Calculated properties

Compound  Space group  Case  Theory  Remark  Result  experiment
cubic ordered Al$_{0.75}$In$_{0.25}$N  Pm$\bar{3}$m  neutral nitrogen-site vacancy (next to 6 Al), relative to the pure elements, supercell of 32 atoms  SevenNet-l3i5 (machine-learned potential)  -  formation energy E$_{f}$ 5.0 eV  -
Al2SbAs  Pmc21  -  GGA-PBE  -  formation energy per atom -0.3 eV per atom  -
hexagonal TiS  P$\bar{6}$m2  neutral sulfur-site vacancy, supercell size: 36 atoms, chemical potential limit: Ti-rich  PET-OMat-S (machine-learned potential)  -  formation energy E$_{f}$ 1.0 eV  -
trigonal Zn$_{6}$Eu$_{3}$As$_{5}$P  P31m  -  GGA-PBEsol  doubtful  electronic density of states near the Fermi level (within about 0.4 eV) 0.543 states/eV per atom; spin polarisation near the Fermi level 75.27 %  -
ZrO$_{2}$  -  (010)-oriented film, ≈8 Å thick, Zr → Hf substitution at the outermost Zr sites  GGA-PBE  -  average nearest-neighbour interatomic distance 2.019 Å; thickness d from the bottommost to the topmost atom 6.813 Å; distance from a substituted site to the nearest host atom in the film 1.917 Å  -
diamond cubic Si  Fd-3m  (111) surface, 18.9 Å film, hydrogen-capped  r²SCAN  doubtful: it includes the strain energy of another functional's geometry  surface formation energy with respect to the bulk and H$_{2}$ molecules 0.129 J/m²  -
Li2O  Fm-3m  (311) surface, 12.6 Å film  r²SCAN  -  CBM depth below vacuum 1.3 eV  -
dreyerite (VBiO$_{4}$)  -  neutral bismuth-site vacancy, supercell size: 36 atoms  PBE+U  -  total magnetization of the cell 2.922 μ_B; largest single-site spin moment (m$_{max}$) 0.374 μ_B  -
In4Se3S  P3m1  Zn substituting for In (site 3 of 4), 1 in 16  PBE+D3(BJ)  doubtful  substitution energy E$_{sub}$ 0.5 eV  -
rhombohedral ordered Mg$_{0.6}$Zn$_{0.4}$O  R$\bar{3}$m  -  GGA-PBE  -  lattice parameter a 3.031 Å; unit cell dimension c 37.09 Å  -
orthorhombic Mg$_{6}$SiGe$_{2}$  Immm  -  GGA-PBE  -  formation energy per atom -0.2 eV per atom  -
Ga4PN3  P-43m  -  GGA-PBE  -  mass density 5.281 g/cm³; average nearest-neighbour interatomic distance 2.057 Å; average nearest-neighbor distance around N (CN = 4) 2.032 Å; average nearest-neighbor distance around P (CN = 4) 2.237 Å  -
α-MgH$_{2}$  P4$_{2}$/mnm  substitutional copper on the magnesium site, 1 out of 16  r²SCAN  -  lattice parameter a 4.436 Å; unit cell dimension c 2.980 Å; average distance from the impurity site to the 6 nearest atoms 1.774 Å; lattice volume change on a per-atom basis -1.929 %  -
hexagonal GaBa$_{3}$N$_{3}$  P6$_{3}$/m  (0001) slab, 5.7 Å slab  LAK  -  CBM depth below vacuum 1.9 eV  -
orthorhombic SnRh$_{2}$  Pnma  (010) slab, 6.3 Å slab  GGA-PBEsol  -  electronic density of states near the Fermi level (within about 0.2 eV) 1.047 states/eV per atom  -
tetragonal PNbS$_{4}$  I$\bar{4}$  (100) slab, 11.3 Å slab  HSE  doubtful: the cells may differ in a second way, such as a distortion that only some of them made, so their differences needn't come from the stated change  CBM depth below vacuum 5.2 eV  -
InGaSSe  R3m  sheet, 2 layers  PBE+D3(BJ)  doubtful  IP 5.8 eV  -
tetragonal Hf$_{2}$Si$_{2}$PI  P4mm  neutral silicon on the phosphorus site, relative to the pure elements, supercell of 24 atoms  PET-OMat-S (machine-learned potential)  -  formation energy E$_{f}$ 1.4 eV  -
Rb2KAsCl3F3  Fmm2  -  r²SCAN  -  atomic volume 25 A^3/atom  -
orthorhombic BiSc$_{3}$O$_{4}$Se$_{2}$  Amm2  -  GGA-PBEsol  -  calculated energy band gap 1.0 eV  -
Gd$_{2}$O$_{3}$  -  (0001)-oriented film, ≈12 Å thick, O → Se substitution at the outermost O sites  GGA-PBEsol  -  average nearest-neighbour interatomic distance 2.458 Å; thickness d from the bottommost to the topmost atom 12.01 Å; distance from a substituted site to the nearest host atom in the film 2.698 Å  -
WMoS2Se2  P-6m2  As substituting for Se, 1 in 8  r2SCAN+D3(BJ)  doubtful  calculated largest energy gap near the Fermi level 0.403 eV  WMoS2Se2 (alloy, P63/mmc): optical gap = 1.74 eV (nanostructure, UV-Vis absorbance)
β-MoTe$_{2}$  -  -  PBE+D3(BJ)  -  electronic density of states near the Fermi level (within about 0.4 eV) 0.366 states/eV per atom  -
orthorhombic Ti$_{2}$ZrN$_{3}$  Immm  (010) slab, 8.7 Å slab  r²SCAN  -  work function 2.4 eV  -
rhombohedral SbI$_{3}$  -  substitutional lead on the antimony site, 1-in-8 doping, with -0.5% equibiaxial strain parallel to (0001)  PET-OMat-S+D3(BJ) (machine-learned potential)  -  substitution energy E$_{sub}$ -0.5 eV  -
monoclinic HgZn$_{5}$S$_{6}$  Pm  -  GGA-PBEsol  -  average electron effective mass 0.14 m_0  -
Sn$_{2}$Ti$_{2}$S$_{4}$Te$_{3}$Se  -  nanosheet  GGA-PBE  -  formation energy per atom -0.6 eV per atom  -
rhombohedral Ga$_{2}$PBi  R3m  (11$\bar{2}$0) slab, 6.3 Å slab  GGA-PBE  -  CBM depth below vacuum 4.5 eV  -
monoclinic GeSi$_{4}$C$_{4}$Sn  Cm  substitutional aluminum on the silicon site (site 1 of 4), 1 out of 12  r²SCAN  doubtful  substitution energy E$_{sub}$ -0.8 eV  -
monoclinic W$_{3}$ZrTe$_{8}$  Pm  -  rVV10  -  mass density 8.411 g/cm³; average nearest-neighbour interatomic distance 2.809 Å; lattice parameter a 6.593 Å; b-axis lattice constant 3.599 Å; unit cell dimension c 13.86 Å; interaxial angle β in the conventional cell 93.44 degrees  -
monoclinic Sn$_{2}$Si$_{3}$C$_{2}$Ge$_{3}$  Cm  (010) slab, 7.5 Å slab  GGA-PBE  -  electronic density of states near the Fermi level (within about 0.2 eV) 0.166 states/eV per atom  -
Si3GeC2  Cc  (010) surface, 10.1 Å film  GGA-PBEsol  -  work function 4.8 eV  -